Computed values

Task: estimate the HSE06 result for a substitutional Ti impurity at the Zr site in CdZrCSe [P3m1, trigonal] (site fraction 1/9).
Answer: computed largest spacing between adjacent energy levels near the Fermi level 1.594 eV and computed energy gap between occupied and unoccupied states 1.594 eV

Task: estimate the LDA result for a two-dimensional crystal of HfSeTe [P3m1, trigonal] (2-layer stack).
Answer: electronic density of states near the Fermi level (within about 0.2 eV) 0.234 states/eV per atom

Task: estimate the PBEsol result for ordered Ta0.5Nb0.5N [P-6m2, hexagonal].
Answer: V/N 10 Å3/atom

Q: What does PBE+D3 give for CdSnO3 [C2/m, monoclinic] (remark: doubtful)?
A: The harmonic average of the effective mass of holes over crystal directions is 1.285 m_0.

Q: What does PBEsol give for Sb substituting for As (site 1 of 5) in Ga3Al2As5 [R3m] (1 in 20)?
A: The lattice parameter a is 4.025 Å, the length of lattice vector c is 49.21 Å, the average distance from the dopant site to its 4 nearest neighbors is 2.582 Å and the ΔV/V (per-atom volumes) is 1.231 %.

Task: estimate the LDA result for a substitutional Ga impurity at the Si site (site 3 of 4) in ordered Sn0.125Si0.875 [P-4m2, tetragonal] (x_Ga = 3.57%).
Answer: computed energy gap between occupied and unoccupied states 0.000 eV

Task: estimate the r²SCAN result for ordered Mg0.5Zn0.5O(11-20) surface [R3m, rhombohedral] (slab thickness = 6.4 Å).
Answer: ionization potential (IP) 5.6 eV

Q: What does PBEsol give for TaW(100) surface [C2/m, monoclinic] (slab thickness = 6.4 Å)?
A: The surface energy per unit area is 3.9 J/m².

Experimentally, the (111) surface of Fe (Im-3m) has a work function of 4.81 eV (bcc, single crystal, (111) face, photoemission).
Task: estimate the PBE result for the (111) surface of bcc Fe [Im-3m] (5.7 Å film).
Answer: electron work function 4.0 eV

Q: What does LDA give for a neutral S interstitial in Mo2S3Se [P3m1] (24-atom cell, from the pure elements) (remark: doubtful: it includes the strain energy of another functional's geometry)?
A: The ΔE_f is 2.2 eV.

Task: estimate the PBEsol result for Cs3RbH4 [Pm-3m].
Answer: average ε_∞ 3.212

In the lab, CuZn (Pm-3m) shows a = 2.94 Å (β-brass, CsCl type, 298 K) and a density of 8.32 g/cm³ (zhanghengite, calculated from X-ray cell).
Q: What does PBEsol give for β-brass (CuZn) [Pm-3m]?
A: The lattice parameter a is 2.914 Å, the D_calc is 8.650 g/cm³, the average nearest-neighbor distance is 2.524 Å and the minimum distance between any two atoms is 2.524 Å.

Measurements on ScNbO4 (P2/c) find a band gap of 4.8 eV (monoclinic wolframite-type, powder, UV-vis diffuse reflectance).
Q: What does HSE06 give for wolframite-type ScNbO4?
A: The computed E_g is 5.2 eV.

Q: What does HSE06@PBE give for a two-dimensional crystal of 2H-WTe2 [P6_3/mmc, hexagonal] (2-layer stack)?
A: The electron affinity is 3.3 eV.

Task: estimate the r²SCAN+D3(BJ) result for MgCd2Cl6 [P-31m].
Answer: lattice parameter a 6.519 Å, length of lattice vector c 5.818 Å, D_calc 3.582 g/cm³, average nearest-neighbor distance 2.539 Å and mean interlayer d-spacing 5.818 Å

Q: What does PET-OMAD-S (machine-learned potential) give for neutral H at an interstitial site in MgHfB4 [Pmmm, orthorhombic] (24-atom supercell, referenced to the pure elements)?
A: The ΔE_f is 0.8 eV.